orthorhombic AuCoNa2O4 in Amm2 was studied in r²SCAN+rVV10 (remark: not the ground state), where its largest spin moment on one atom equals 1.619 μB. tetragonal Al3Mn2Ni(110) surface in P4/mmm (3.9 Å film) was studied in WC, where its largest spin moment on one atom equals 3.663 μB. tetragonal perovskite F3KMn in I4/mcm was studied in MS-PBEl, where its largest spin moment on one atom equals 4.568 μB. In experiments on F3KMn (Pnma), the ordered moment is 4.8 μB (for Mn, give or take 0.2, at 10 K, by neutron diffraction, on a powder). Within r2SCAN, rhombohedral Cr3GaSe8Zn2 in R-3m (remark: not the ground state) is found to have a largest spin moment on one atom of 3.026 μB.